rigid-ion Morse (force field) gives BaMg2O3 in Immm (-0.75% biaxial strain in the (010) plane) a strain energy per atom of 0.886 meV per atom and an average of the two in-plane principal stresses (tension taken as positive) of -1.441 GPa.
PBEsol predicts that lanthanum lutetium iron oxide (LaLuFe₂O₆) in No. 155 (remark: doubtful) has a volume of 10.7 Å^3/atom.
LDA gives GeCu₂O₄ in No. 15 (+1.2% uniaxial strain along [100]) a net spin moment of 0.00 μ_B/atom.
PBEsol gives Al₃BN₂P₂ in No. 115 a lowest Γ-point phonon frequency excluding acoustic modes (imaginary reported as negative) of 159.4 cm-1.
r2SCAN gives TiAu₅ intermetallic in No. 65 (remark: without LO-TO splitting) a highest-frequency Γ mode without LO–TO splitting of 203 cm-1.
SOGGA predicts that Ca₄Pd₄MgZn intermetallic in No. 12 has a volume of 21.3 Å^3/atom.
HSEsol gives KCuO in I4/mmm a computed Eg^dir of 2.883 eV.
vdW-DF-C09 gives Sr₂V₂O₇ (strontium pyrovanadate) in No. 12 a volume of 16.0 Å^3/atom. In the lab, Sr2V2O7 (P41) shows a volume of 14.50 Å³/atom (diffraction).
MACE-MPA-0 (machine-learned potential) gives barium palladium phosphide (BaPd₂P₂) in No. 139 a lowest Γ-point phonon frequency excluding acoustic modes (imaginary reported as negative) of 63.93 cm-1.
PET-OMAD-S (machine-learned potential) predicts that RbVN2 in Fd-3m has an isotropic shear modulus μ (Hill approximation) of 35.67 GPa, an E_VRH of 96.59 GPa, an elastic stiffness constant C11 of 138.3 GPa, an elastic stiffness constant C12 of 96.03 GPa, an elastic stiffness constant C44 of 50.68 GPa and a ν_VRH of 0.354.
rVV10 predicts that Zr₃SeS₅ in No. 146 (-0.5% biaxial strain in the (0001) plane) has a volume of 23.5 Å^3/atom.
PBEsol0 predicts that Ga₂AlAsTe₃ in No. 8 has a computed bandgap of 1.34 eV.
DD-RSH-CAM gives strontium tungsten oxide (Sr₃W₂O₉) in No. 166 (on the lattice of Ba3W2O9) a computed Eg^dir of 5.228 eV.
r2SCAN gives SrCaCdAsSb in Cmc21 (+2% uniaxial strain along [100]) a strain energy per atom of 2.772 meV per atom and a longitudinal stress in uniaxial tension (+) or compression (−) of 1.494 GPa.
HSE06+D3 gives cubic strontium chloride (-2.4% uniaxial strain along [110]) (remark: without LO-TO splitting) a highest-frequency Γ mode without LO–TO splitting of 186 cm-1.
PET-OMat-S (machine-learned potential) predicts that Pt₂FePd₅ intermetallic in No. 139 has an isotropic shear modulus μ (Hill approximation) of 60.00 GPa, an E_VRH of 158.8 GPa, a highest zone-center phonon frequency of the computed cell of 226.1 cm-1, a mixing enthalpy with respect to Pm-3m PtPd₃ and Pm-3m PtFe₃ of -40.09 meV per atom, a ν_VRH of 0.323 and an isotropic aggregate VP of 4.119 km s⁻¹.
MACE-MPA-0 (machine-learned potential) predicts that Ba2BiO6 in Fm-3m has a lowest Γ-point phonon frequency excluding acoustic modes (imaginary reported as negative) of -131.5 cm-1.
GFN1-xTB (tight binding) predicts that B₄N₂AsP in No. 6 has a transverse wave speed cT in a polycrystalline solid of 6.540 km s⁻¹ and a Debye temperature from elastic constants of 1026 K.
GFN1-xTB (tight binding) gives WZrS₂Se₂ in No. 156 (+0.8% biaxial strain in the (0001) plane) (remark: doubtful: it relaxed to a cell whose proportions differ from the given one's by over 8%) a strain energy per atom of 1.454 meV per atom and an average of the two in-plane principal stresses (tension taken as positive) of 1.386 GPa.
LDA predicts that CdSiF₆ in No. 225 has a volume of 14.4 Å^3/atom.
AM05 gives MgCdSSe in No. 156 (at 3 GPa) a volume of 24.6 Å^3/atom.
LDA gives lithium strontium phosphide (LiSrP) in No. 194 a computed bandgap of 1.12 eV.
AM05 gives molybdenum tantalum vanadium carbide (Mo₂TaVC₂) in No. 8 (remark: doubtful: it includes the strain energy of another functional's geometry) an enthalpy of formation of -0.32 eV atom⁻¹.
r2SCAN gives Ti₃Cu₂Al intermetallic in No. 123 an enthalpy of formation of -0.19 eV atom⁻¹.